According to MS-B86bl, NiFeHfSi2 (I-4m2, no. 119) (uniaxial strain ε = -2.4% along [001]) has a volume of 13.1 Å³ per atom. At the SCAN level, cubic zinc selenide (uniaxial strain ε = -0.5% along [110]) shows an energy relative to the unstrained cell of 0.226 meV/atom and a uniaxial stress, positive in tension of -0.406 GPa. At the DFT (PBEsol) level, beta-MoB (Cmcm) (+3.6% biaxial strain in the (100) plane) shows a volume of 10.6 Å³ per atom. As measured, unstrained MoB (I41/amd) has a volume of 10.23 Å³/atom (diffraction). According to DFT (PBEsol), Ga4Pt2ScSr (Amm2, no. 38) has a volume of 18.2 Å³ per atom.